Computed values

According to LDA+SOC, Pb4HgSnTe6 [P-3m1, No. 164] (remark: doubtful: it includes the strain energy of another functional's geometry) has a ΔH_f of -0.20 eV atom⁻¹.
According to HSE06, lutetium scandate (LuScO3) [I4/mcm, No. 140] (cell parameters taken from BiScO3) has a theoretical band gap of 3.72 eV.
At the r2SCAN level, ZrMo3C2N2 [P-3m1] shows a ΔH_f of -0.30 eV atom⁻¹.
At the revTPSS level, Ni4MgSi [P-6m2, No. 187] shows a theoretical band gap of 0.00 eV.
According to PBEsol, Ba4As3 [I-43d, No. 220] (ε_[001] = -1.5%, uniaxial) has a density of states within about 0.4 eV of the Fermi energy of 0.654 states/eV per atom, an E_strain of 1.516 meV atom⁻¹ and a uniaxial stress (tension positive) of -0.886 GPa.
When Ta3N5 (Cmcm) is measured, the volume is 12.82 Å³/atom (diffraction). According to LDA, tantalum(V) nitride (Ta3N5) [Imm2, No. 44] has an average volume per atom of 11.2 Å³ per atom.
At the PBEsol level, CoNiSn4 [P4/mmm, No. 123] shows an a of 4.350 Å, a cell length c of 6.133 Å, a theoretical density of 8.477 g/cm3 and a mean distance to the closest neighbouring atom of 2.656 Å.
At the PBE level, a sheet of BiSbSeTe2 (remark: doubtful) shows an E_vac − E_CBM of 4.57 eV.